We ran GGA-PBEsol on KAg2I3 (potassium silver iodide) (Cmcm) and found that its bulk modulus B0 is 14 GPa.

When SrSnO2 (strontium tin oxide) (P21/m) (shear strain of +1.5% between the [001] and [010] directions) is calculated with GGA-PBEsol, the theoretical Eg is 1.7 eV.

We ran GGA-PBE on PtSi (platinum silicide) (F-43m) (at a pressure of 12 GPa) and found that its volume per atom is 18 A^3/atom. In experiments on PtSi (Pnma) at ambient pressure, the volume is 14.95 Å³/atom (diffraction).

We ran r²SCAN on LaThRu6B4 (lanthanum thorium ruthenium boride) (P6/mmm) ((10-10) biaxial strain, ε∥ = -3%, ε⊥ = 0) and found that its nearest-neighbor distance averaged over all atoms is 2.294 Å, its shortest Ru–X distance (X in the first shell) is 2.159 Å and its longest center-to-vertex distance in the Ru coordination polyhedron is 2.169 Å.

We ran GGA-PBEsol on AlInB2N4 (R3m) (remark: doubtful) and found that its orientationally averaged electronic relative permittivity εr,∞ is 6.541 and its polarization-averaged long-wavelength refractive index is 2.558.

When Na2CaV2O7 (I4/mmm) is calculated with PBE+U, the net magnetization is 0.0 Bohr magnetons per atom.

We ran LDA on RuWO5 (Amm2) (-1.5% biaxial strain in the (100) plane) (remark: doubtful: it includes the strain energy of another functional's geometry) and found that its E_strained − E_unstrained is 3.705 meV/atom.

We ran rigid-ion Morse (force field) on ilmenite-type SnZnO3 (-0.5% (10-10) biaxial strain) and found that its volume per atom is 11 A^3/atom.